compound, symmetry, system, method, remark, V/N [Å3/atom], expt.
tetragonal UCo₅Si₃, "P4/mmm, tetragonal", (001) in-plane biaxial strain of +1.5%, r²SCAN, doubtful, 13.2, -
orthorhombic C₇BrF₄N, "Pna2₁, orthorhombic", under 3 GPa, rVV10, -, 12.1, "C7BrF4N (Pna21) at ambient pressure: volume = 14.34 Å³/atom (180 K, diffraction)"
tetragonal NbMo₇, "P4/mmm, tetragonal", under 20 GPa, revTPSS, -, 14.8, -
Ga2AlN2P, Imm2, +1% biaxial strain in the (010) plane, LDA, -, 13.8, -